Simulation summary

## Rb₂Co₂Nb₄O₁₃ (space group C2/m, No. 12)
PBE+U results
lattice constant a: 16.60 Å
lattice constant b: 3.936 Å
lattice constant c: 9.641 Å
β of the conventional cell: 99.40 °

## NaHgBr₂ (space group R3̄m, No. 166)
PBEsol results
formation energy: -0.9 eV/atom

## Cd₃S₂Se (space group P3̄m1, No. 164)
PBEsol results
volume: 21 Å³/atom

## InGa₂AlSb₄ (space group R3m, No. 160)
r2SCAN results
remark: doubtful: the gap is so narrow that the bands may be inverted
electron effective mass: 0.03 m_e

## YSc₇N₈ (space group P2/m, No. 10)
PET-OMat-S (machine-learned potential) results
volume: 12 Å³/atom

## MgTiO₃ (space group C2/m, No. 12), ε_biax = +4.5% in the (001) plane, all other strains zero
PBEsol results
lowest optical phonon at the zone centre (negative if imaginary): -110.4 cm⁻¹

## Cd3Zn3STe5 (space group Cm)
Stillinger-Weber (force field) results
shear modulus (Hill average): 22.45 GPa
Young's modulus (Hill average): 58.91 GPa

## Hf3RuN2 (space group Cc)
PET-OMat-S (machine-learned potential) results
remark: without LO-TO splitting
highest zone-center phonon: 576 cm-1

## CoNi₃Al₄ (space group Im3̄m, No. 229), (001) biaxial strain, ε = -0.5%
SevenNet-0 (machine-learned potential) results
volume: 12 Å³/atom

## Ti5Al2C3 (space group R-3m), -3% biaxial strain in the (0001) plane
PBE results
lattice constant a: 2.982 Å
lattice constant c: 49.29 Å
density: 4.321 g/cm³
mean distance to the nearest neighbour: 2.236 Å
shortest distance from Al to its first shell of neighbours: 2.881 Å
longest distance from Al to its first shell of neighbours: 2.982 Å
measured: unstrained Ti5Al2C3 (R-3m): a = 3.064, c = 48.23 Å (powder, X-ray diffraction)

## RbKAs₂F₁₂ (space group P1̄, No. 2)
PET-MAD-S 1.6 (machine-learned potential) results
formation energy: -2.7 eV/atom

## RuNi₂Ge (space group Fm3̄m, No. 225)
PBE+rVV10L results
calculated band gap: 0.0 eV

## Al₄Sb₂AsP (space group P4̄2m, No. 111)
PET-MAD-S 1.6 (machine-learned potential) results
shear modulus (Hill average): 34.26 GPa
Young's modulus (Hill average): 86.39 GPa
elastic constant C11: 89.93 GPa
elastic constant C12: 45.06 GPa
elastic constant C13: 44.74 GPa
elastic constant C33: 93.35 GPa

## Ce4AuCdCu2 (space group Pmmm)
PBE results
calculated band gap: 0.0 eV

## Sn₃HfO₈ (space group P2, No. 3)
PBEsol results
remark: without LO-TO splitting
highest zone-center phonon: 733 cm-1

## Ga3AlP4 (space group Amm2), +1% biaxial strain in the (001) plane
PW91 results
hole mass (harmonic mean over directions): 0.221 m_e
energy relative to the unstrained cell: 1.766 meV/atom
mean in-plane stress, positive in tension: 1.304 GPa

## Ba2MnTaO6 (space group P4/mmm)
revTPSS results
density of states within about 0.2 eV of the Fermi level: 0.072 states/eV per atom
spin polarisation near the Fermi level: 98.53 %
largest spin moment on one atom: 3.729 μB

## In4SeS3 (space group P1), -0.75% biaxial strain in the (001) plane
PBE+D3(BJ) results
hole mass (harmonic mean over directions): 0.294 m_e
energy relative to the unstrained cell: 0.562 meV/atom
mean in-plane stress, positive in tension: -0.456 GPa

## Sn₃GeSi₂N₈ (space group Pm, No. 6)
RPBE results
remark: doubtful: it includes the strain energy of another functional's geometry
formation energy: 0.0 eV/atom

## MoP₂ (space group C2/m, No. 12), +3.38% shear deformation between [010] and [001]
MACE-MPA-0 (machine-learned potential) results
energy relative to the unstrained cell: 5.167 meV/atom
shear stress: 3.308 GPa

## SnSiO₄ (space group Cmmm, No. 65)
r2SCAN+D3(BJ) results
volume: 10 Å³/atom

## Ge₄SOSeTe (space group Pm, No. 6)
rVV10 results
lattice constant a: 4.870 Å
lattice constant b: 3.767 Å
lattice constant c: 10.51 Å
density: 4.713 g/cm³
mean distance to the nearest neighbour: 2.374 Å
β of the conventional cell: 94.95 °

## GaAlN₂ (space group P3m1, No. 156), (0001) biaxial strain, ε = -0.5%
revTPSS results
calculated band gap: 2.7 eV

## litharge (PbO)
rev-vdW-DF2 results
calculated smallest direct gap: 2.188 eV
measured: smallest direct gap = 2.84 eV (300 K, optical absorption)